{"formula": "trigonal ordered Cd₀.₅Zn₀.₅S₀.₅Se₀.₅", "sg": "P3m1, No. 156", "xc": "GGA-PBE", "calculated minimum direct band gap [eV]": 0.833, "experimental value": "Cd0.5Zn0.5S0.5Se0.5 (wurtzite, P63mc): band gap = 2.43 eV (film, 300 K, optical transmission)"}
{"formula": "ordered Hf₀.₅Zr₀.₅Se₂", "case": "nanosheet, in-plane strain: +0.8%, biaxial", "xc": "GGA-PBEsol", "E_vac − E_VBM [eV]": 5.6}
{"formula": "trigonal ordered Sn₀.₂₅Ge₀.₂₅Si₀.₅O₂", "sg": "P3, No. 143", "case": "under an applied pressure of 4 GPa", "xc": "r²SCAN", "CBM effective mass [m0]": 0.56}
{"formula": "cubic GeSe", "case": "under an applied pressure of 2 GPa", "xc": "rVV10", "atomic volume [Å³ per atom]": 23, "experimental value": "GeSe (Pnma) at ambient pressure: volume = 22.57 Å³/atom (diffraction)"}
{"formula": "monoclinic Al8 C3 Si3", "sg": "Cm, No. 8", "case": "+3% isotropic strain within the (001) plane", "xc": "GGA-PBEsol", "atomic volume [Å³ per atom]": 15}
{"formula": "In2PBr", "case": "sheet", "xc": "GLLB-SC", "remark": "doubtful: the k-points may have missed a band edge, or a crossing of bands", "calculated electronic band gap [eV]": 0.5}
{"formula": "Na3As-type Rb₃Sb", "case": "-4.5% axial strain along [11̄00] at fixed cross-section", "xc": "MACE-MPA-0 (machine-learned potential)", "total energy per atom referenced to zero strain [meV per atom]": 5.812, "uniaxial stress σ (positive in tension) [GPa]": -0.868}
{"formula": "rock-salt TiN", "sg": "Fm-3m", "xc": "r²SCAN", "atomic volume [Å³ per atom]": 10, "experimental value": "volume = 9.49 Å³/atom (diffraction)"}
{"formula": "trigonal As6 B3 Ga2 Sc1", "sg": "P3m1, No. 156", "xc": "rev-vdW-DF2", "ρ_calc [g/cm^3]": 5.391, "mean nearest-neighbor separation [Å]": 2.266, "unit-cell parameter a [Å]": 3.473, "c-axis lattice parameter [Å]": 19.65, "average distance from the Sc site to its 6 nearest neighbors [Å]": 2.732}
{"formula": "trigonal Nb1 S3 Se2 Ta2 Te3 W1", "sg": "P3m1, No. 156", "case": "-1% isotropic strain within the (0001) plane", "xc": "rVV10", "density of states within about 0.4 eV of the Fermi energy [states/eV per atom]": 0.650, "total energy per atom referenced to zero strain [meV per atom]": 2.644, "direction-averaged in-plane stress σip (positive for tension) [GPa]": -1.764}
{"formula": "tetragonal Ba2 O6 Sn1 Ti1", "sg": "P4/mmm, No. 123", "xc": "r²SCAN", "formation energy from the elements [eV atom⁻¹]": -3.0}
{"formula": "rhombohedral Co2 Ni2 Ru1 Si10", "sg": "R3̄m, No. 166", "xc": "GGA-PBEsol", "unit-cell parameter a [Å]": 3.773, "c-axis lattice parameter [Å]": 47.78, "ρ_calc [g/cm^3]": 5.221, "mean nearest-neighbor separation [Å]": 2.293, "distance from cobalt to the closest atom in its first coordination shell [Å]": 2.244, "distance from cobalt to the furthest atom in its first coordination sphere [Å]": 2.335}
{"formula": "rhombohedral I1 Mn2 P1", "sg": "R3̄m, No. 166", "xc": "GGA-PBE", "formation energy from the elements [eV atom⁻¹]": -0.2}
{"formula": "zinc-blende Si₀.₅Ge₀.₅", "xc": "PET-MAD-S 1.6 (machine-learned potential)", "remark": "without LO-TO splitting", "highest optical phonon frequency at Γ [cm-1]": 411, "experimental value": "Si0.5Ge0.5 (diamond-type random alloy, Fd-3m): highest zone-centre phonon = 490 cm⁻¹ (film, 300 K, Raman scattering)"}
{"formula": "In5GaP3As3", "sg": "Cm", "xc": "PET-MAD-S 1.6 (machine-learned potential)", "arithmetic mean of the Voigt and Reuss shear moduli [GPa]": 29.63, "Hill-averaged Young's modulus [GPa]": 76.47}
{"formula": "rhombohedral Pb1 Pd5 Sn1", "sg": "R3m, No. 160", "xc": "GGA-PBEsol", "remark": "doubtful: it includes the strain energy of another functional's geometry", "formation energy from the elements [eV atom⁻¹]": -0.3}
{"formula": "orthorhombic Ge1 O8 Si2 Ti1", "sg": "Immm, No. 71", "case": "-2% isotropic strain within the (100) plane", "xc": "MACE-MPA-0 (machine-learned potential)", "atomic volume [Å³ per atom]": 9}
{"formula": "trigonal Al1 Ga4 In1 N6", "sg": "P3m1, No. 156", "xc": "r²SCANh", "calculated minimum direct band gap [eV]": 1.929}
{"formula": "trigonal Hg1 Pb1 S1 Se1", "sg": "P3m1, No. 156", "xc": "GGA-PBEsol", "remark": "doubtful", "atomic volume [Å³ per atom]": 32}
{"formula": "HgTaSeS2", "case": "sheet", "xc": "LAK", "E_vac − E_VBM [eV]": 6.4}
{"formula": "rhombohedral C7 Ta6 Zr1", "sg": "R3̄m, No. 166", "case": "[0001] axis strained uniaxially by -1%", "xc": "GGA-PBEsol", "mean transverse normal strain [%]": 0.267}
{"formula": "beta-TiPt", "xc": "GGA-PBE", "density of states within about 0.2 eV of the Fermi energy [states/eV per atom]": 1.465, "mean Fermi velocity ⟨vF⟩ [10⁵ m/s]": 3.782}
{"formula": "orthorhombic Nb1 Se4 V1", "sg": "Cmmm, No. 65", "case": "(001)-plane biaxial strain: +2%, cell clamped out of plane", "xc": "GGA-PBEsol", "density of states within about 0.2 eV of the Fermi energy [states/eV per atom]": 0.747, "DOS spin polarization near EF [%]": 19.04, "largest local spin magnetic moment μ_spin [μB]": 0.667, "total energy per atom referenced to zero strain [meV per atom]": 10.92, "direction-averaged in-plane stress σip (positive for tension) [GPa]": 3.959}
{"formula": "orthorhombic Cr1 O4 Ta1", "sg": "Cmmm, No. 65", "case": "-2% isotropic strain within the (001) plane", "xc": "GGA-PBE", "atomic volume [Å³ per atom]": 11}